Computed values

1. Sc2YN3 [Pmmn, No. 59]: r2SCAN theoretical minimum direct band gap 0.419 eV
2. Pb2Cd2SSe3 [Pm, No. 6], under +3.6% shear between [001] and [010]: r2SCAN theoretical minimum direct band gap 0.882 eV
3. LiIrO2 [R-3m, No. 166]: DSH theoretical minimum direct band gap 4.467 eV
4. Sr6SnPbNF [F-43m, No. 216]: HSE06 theoretical minimum direct band gap 0.345 eV, hole effective mass mh* harmonically averaged over directions 0.071 mₑ
5. Cs2RbGaF6 [Fm-3m, No. 225]: PBEsol theoretical minimum direct band gap 6.208 eV
6. Mg2CdZn2Se5 [R3m, No. 160]: PBEsol0 theoretical minimum direct band gap 2.910 eV
7. KLi2SbS4 [I-42m], +1.5% shear strain between [110] and [001]: HSE06 theoretical minimum direct band gap 3.297 eV
8. magnesia [Fm-3m, No. 225], +2% strain applied along the [001] axis: WC theoretical minimum direct band gap 4.442 eV; vs observed: unstrained MgO (rock salt, Fm-3m): band gap 7.83 eV
9. M-type LuTaO4 [C2/c], -2.4% biaxial strain in the (001) plane, other dimensions held: r2SCAN theoretical minimum direct band gap 4.615 eV
10. BeZn3S2Se2 [Cmm2, No. 35], biaxially strained by -1% in the (001) plane: HSE06 theoretical minimum direct band gap 3.283 eV
11. MgY2ZrN4 [I-42m], on the lattice of MgIn2ZrN4: HSE06 theoretical minimum direct band gap 3.256 eV
12. Bi3Tl3Se2STe3 [Cm]: PBEsol theoretical minimum direct band gap 0.222 eV
13. KLaSn2O6 [Imm2, No. 44]: PBEsol+U theoretical minimum direct band gap 1.720 eV
14. MgCd4Te2Se3 [P1, No. 1], constrained to the MgZn4Te2Se3 lattice: r2SCAN theoretical minimum direct band gap 1.818 eV
15. Sc2InAlN4 [R-3m]: DD-r²SCANH theoretical minimum direct band gap 3.393 eV
16. In5AlP4As2 [P3m1, No. 156]: HSE12s theoretical minimum direct band gap 1.108 eV
17. Cd2Pb2S3Se [Pmm2, No. 25]: HSE06 theoretical minimum direct band gap 1.733 eV
18. barium tin oxide [Cmmm, No. 65], constrained to the BaTiO3 lattice: WC theoretical minimum direct band gap 2.197 eV; vs observed: unstrained BaSnO3 (Pm-3m): smallest direct gap 3.5 eV (single crystal, onset of direct absorption, approximate, ellipsometry)
19. In2GaAlAs4 [P3m1, No. 156]: HSE06 theoretical minimum direct band gap 0.720 eV
20. cadmium aluminum oxide [Pnma, No. 62]: MGGAC theoretical minimum direct band gap 3.820 eV
21. Al4S4TeSe [Cm], -1.5% biaxial strain in the (100) plane: r²SCAN+rVV10 theoretical minimum direct band gap 1.543 eV
22. PbBi2HfO6 [R3, No. 146]: HSE06 theoretical minimum direct band gap 3.599 eV
23. Cs2YScS4 [P-3m1]: HSE03 theoretical minimum direct band gap 3.396 eV
24. sphalerite-type cadmium(II) selenide: HSE06 theoretical minimum direct band gap 1.580 eV; vs observed: band gap 1.7 eV (sphalerite, 300 K, direct)
25. BaSe2S [P-421m], -3% uniaxial strain along [100]: HSE06 theoretical minimum direct band gap 1.846 eV, strain energy Es 2.447 meV atom⁻¹, uniaxial tensile stress (negative in compression) -0.942 GPa
26. Li3Tl2Br5 [C2/m, No. 12], biaxially strained by +0.5% in the (001) plane: r2SCAN theoretical minimum direct band gap 3.911 eV
27. greenockite (cadmium(II) sulfide), -2.25% [1-100] uniaxial strain, lateral dimensions fixed: r2SCAN theoretical minimum direct band gap 1.626 eV; vs observed: unstrained CdS (P63mc): band gap 2.4 eV (295 K)
28. CdZn3Se4 [P-43m, No. 215]: HSE06 theoretical minimum direct band gap 2.059 eV; vs observed: CdZn3Se4 (alloy, F-43m): band gap 2.46 eV (film, 15 K, photoluminescence)
29. zircon-type hafnium orthosilicate, biaxially strained by -1.5% in the (001) plane: r2SCAN theoretical minimum direct band gap 6.569 eV
30. BeMgGe2As4 [I-42m]: HSE06 theoretical minimum direct band gap 0.554 eV, hole effective mass mh* harmonically averaged over directions 0.155 mₑ
31. Lu2AgP2O [C2/m, No. 12]: HSE03 theoretical minimum direct band gap 0.320 eV
32. ZnIn2TiO6 [R3, No. 146]: r²SCANh theoretical minimum direct band gap 4.011 eV